Within r2SCAN+U, double perovskite Sr<sub>2</sub>CaUO<sub>6</sub> is found to have a volume of 15 Å³ per atom.

Experiment gives TlSbTe2 (R-3m) a volume of 32.93 Å³/atom (diffraction). TlSbTe2 (C2/c) was studied in r2SCAN+rVV10, where its volume equals 35 Å³ per atom.

Measurements on LiBO2 (P21/c) find an optical gap of 7.56 eV (vacuum-UV transmission cutoff). LiBO<sub>2</sub> (Pna2<sub>1</sub>, no. 33) was studied in HSE06, where its calculated least direct gap equals 10.36 eV.

Within r2SCAN+rVV10, ordered Ga<sub>0.25</sub>Al<sub>0.75</sub>As (I-42m, no. 121) is found to have a density of 4.12 g/cm³ and a cohesive energy of 3.88 eV/atom.